We ran MACE-MPA-0 (machine-learned potential) on an arsenic dopant on an antimony site (AsSb) in Zr6PtSb2 (space group P31m) (sublattice concentration 1/12) and found that its substitution energy is -0.57 eV.
When SrAg2Zn (space group R3m) is calculated with rev-vdW-DF2 (remark: doubtful: it includes the strain energy of another functional's geometry), the formation energy is -0.21 eV/atom.
When Fe3Al2Si3 (space group P-1) is calculated with PBEsol+U, the theoretical widest gap near the Fermi level is 0.430 eV and the theoretical gap between filled and empty levels is 0.430 eV. In the lab, it shows a band gap of 0.18 eV (polycrystal, Arrhenius plot of resistivity).
When the Hf5CoZn4(110) surface (space group P4/mmm) (4.6 Å thick film) is calculated with r2SCAN+rVV10, the theoretical band gap is 0.00 eV.
When a zirconium dopant on a vanadium site (Zr_V) in L12 VIr3 (25% Zr substitution) is calculated with PBEsol+DMFT, the largest lasting moment of a d shell in the paramagnet is 0.093 μB and the largest instantaneous moment of a d shell is 1.818 μB.
We ran GGA-PBEsol on TiV5Mo2 (space group I4/mmm) and found that its volume is 13.9 Å³/atom.
We ran r2SCAN meta-GGA on the ordered WGe0.5Si1.5(001) surface (space group P2_1/m) (7.9 Å thick film) and found that its mean distance to the nearest neighbour is 2.473 Å, its distance between the film's outermost nuclei is 7.356 Å and its shortest distance between two atoms is 2.375 Å.
We ran LAK on a mercury dopant on a boron site (HgB) (site 1 of 5) in MgB7 (space group Imma) (sublattice concentration 1/28) (remark: doubtful: it includes the strain energy of another functional's geometry) and found that its substitution energy is 8.83 eV.
When a neutral ruthenium monovacancy (VRu) in RuFeP4 (space group P2/m) (24 atoms per supercell) is calculated with GGA-PBEsol, the theoretical gap between filled and empty levels is 0.000 eV.
We ran HSE06 hybrid DFT on the (100) surface of V5Ge (space group Cmmm) (10.3 Å film) and found that its work function is 4.92 eV.
We ran DFT-LDA on a freestanding sheet of Sr2ZnO2I2 (space group I4/mmm) (layer count 2) and found that its electron affinity is 4.03 eV.
When the SrAg2Te2(110) surface (space group C2/c) (9.7 Å thick film) is calculated with r2SCAN meta-GGA, the electron affinity is 3.31 eV.
When the (100) surface of Sr2Pd (space group I4/mcm) (11.1 Å film) is calculated with HSE06 hybrid DFT, the density of states within about 0.2 eV of the Fermi level is 0.432 states/eV per atom.
We ran GGA-PBEsol on Al substituting for Ga in Sr4GaSi3 (space group Pmm2) (1 in 4) and found that its substitution energy is 0.48 eV.
When a gold dopant on a tantalum site (AuTa) in C40 TaSi2 (11.1% Au substitution) is calculated with r2SCAN meta-GGA, the density of states within about 0.4 eV of the Fermi level is 0.285 states/eV per atom.
When a neutral molybdenum monovacancy (VMo) in Zr2MoN3 (space group C2/m) (36 atoms per supercell) is calculated with r2SCAN meta-GGA, the mean outward shift of the defect site's first shell of neighbours is 0.133 Å and the largest shift of a host atom is 0.156 Å.
We ran r2SCAN meta-GGA on the Mn2Pd6Ag(100) surface (space group C2/m) (8.2 Å thick film) (remark: not the ground state) and found that its work function is 4.35 eV.
When the HfTi2Sb(110) surface (space group Cmcm) (7.6 Å thick film) is calculated with DFT-LDA, the work function is 3.89 eV.
We ran r2SCAN meta-GGA on the (001) surface of Rb2TiBr4I2 (space group C2/m) (12.4 Å film) and found that its ionization energy is 6.11 eV.
When a neutral ruthenium-on-iridium antisite (RuIr) in RuIrCo (space group I4mm) (27 atoms per supercell) is calculated with GGA-PBEsol (remark: doubtful), the net spin moment of the cell is 9.982 μB and the largest spin moment on one atom is 1.052 μB.
When the Ag2SiTe3(010) surface (space group Imm2) (19.4 Å thick film) is calculated with GGA-PBEsol, the surface energy is 0.21 J/m2.
We ran GGA-PBEsol on the Co4Pt3Pd2Ni(110) surface (space group P4/mmm) (5.6 Å thick film) and found that its mean distance to the nearest neighbour is 2.558 Å, its distance between the film's outermost nuclei is 3.775 Å and its shortest distance between two atoms is 2.502 Å.
We ran GGA-PBEsol on MoPt2 (space group C2/m) and found that its density of states within about 0.4 eV of the Fermi level is 0.580 states/eV per atom.
We ran DFT-LDA on MgSc2In (space group Cmcm) and found that its density of states within about 0.4 eV of the Fermi level is 0.838 states/eV per atom.
We ran DFT-LDA on the (10-10) surface of CuSe2 (space group P63/mmc) (9.8 Å film) and found that its density of states within about 0.2 eV of the Fermi level is 0.537 states/eV per atom.
When a germanium dopant on a boron site (GeB) in AlB3N4 (space group P-43m) (sublattice concentration 1/12) is calculated with MACE-MPA-0 (machine-learned potential), the substitution energy is 3.63 eV.
When a gallium dopant on a cobalt site (GaCo) in NaH3Co2Mo2O10 (space group C2/m) (sublattice concentration 1/4) is calculated with r2SCAN meta-GGA, the net spin moment of the cell is 8 μB and the largest spin moment on one atom is 2.580 μB.
When a palladium dopant on a copper site (PdCu) (next to 4 Ag and 8 Al) in AgCu3Al12 (space group Fmmm) (sublattice concentration 1/6) is calculated with HSE06 hybrid DFT, the density of states within about 0.4 eV of the Fermi level is 0.258 states/eV per atom.
We ran PBEsol+DMFT on a neutral vanadium monovacancy (v_V) in VIrCoGa (space group F-43m) (32 atoms per supercell) and found that its largest lasting moment of a d shell in the paramagnet is 1.145 μB and its largest instantaneous moment of a d shell is 1.804 μB.
We ran GGA-PBEsol on the KAuCl2(100) surface (space group C2/m) (8.1 Å thick film) and found that its surface energy is 0.06 J/m2.
We ran GGA-PBEsol on the (11-20) surface of RbCaCO3F (space group P-6m2) (7.7 Å film) and found that its electron affinity is 1.66 eV.
When a neutral oxygen monovacancy (VO) (site 2 of 2) in As2OS2 (space group P1) (30 atoms per supercell) is calculated with HISS, the theoretical widest gap near the Fermi level is 2.152 eV and the theoretical gap between filled and empty levels is 2.152 eV.